[DFT-PBEsol] InTlBi2 in I-42d: volume = 39 Å³ per atom
[HSE06@PBE] GaAl2N3 in I-4m2, (001)-plane biaxial strain: -1%: calculated band gap = 4.5 eV [measured: GaAl2N3 (alloy, P63mc): band gap 4.87 eV (film, optical transmittance and reflectance)]
[hybrid DFT (HSE06)] FrRbAg2Te2 in P-3m1: volume = 37 Å³ per atom
[vdW-DF3-opt2] AgNbO3 in P4mm: volume = 13 Å³ per atom [measured: AgNbO3 (Pbcm): volume 12.15 Å³/atom (292 K, diffraction)]
[DFT-PBEsol] Nb2CoIr3 in C2/m: density = 15.32 g/cm³, mean distance to the nearest neighbour = 2.585 Å, mean distance from Co to its 6 nearest neighbours = 2.453 Å, mean distance from Ir to its 6 nearest neighbours = 2.526 Å
[hybrid DFT (HSE06)] Hf2MoN3 in Immm: lowest optical phonon at the zone centre (negative if imaginary) = -127.8 cm⁻¹
[DFT (r2SCAN)] Ti2Nb2N3 in C2/m: formation energy = -1.5 eV per atom
[PET-OMat-S (machine-learned potential)] CsK2Au3 in P4/mmm (remark: without LO-TO splitting): highest zone-center phonon frequency = 130 cm⁻¹
[DFT (r2SCAN)] Cd3ZnSe3Te in Cm, [100] axis strained uniaxially by -0.75% (remark: without LO-TO splitting): highest zone-center phonon frequency = 195 cm⁻¹
[DFT (r2SCAN)] Ba2AlGa3O8 in P1: mean electron effective mass = 0.41 electron masses
[LDA+U] Mg2CdZnTe4 in P-4m2: static dielectric constant = 9
[hybrid DFT (HSE06)] ScCo2BSi in I4mm (remark: without LO-TO splitting): highest zone-center phonon frequency = 536 cm⁻¹